First-principles data

rutile TiO₂ in P4₂/mnm, on the r2SCAN structure
functional: G0W0 and the Bethe-Salpeter equation, for the lowest exciton, which may be dark or indirect
calculated optical energy gap: 2.98 eV
lab value: band gap = 3.1 eV (rutile)

half-Heusler DyNiSb, on the r2SCAN structure
functional: G0W0 and the Wannier-Mott model, for the lowest exciton, which may be dark or indirect
remark: estimated for the indirect exciton, with the direct one at 1.45 eV, and with the binding by the Wannier–Mott model; 4f levels left out
calculated optical energy gap: 0.56 eV
lab value: band gap = 0.13 eV (quoted experiment)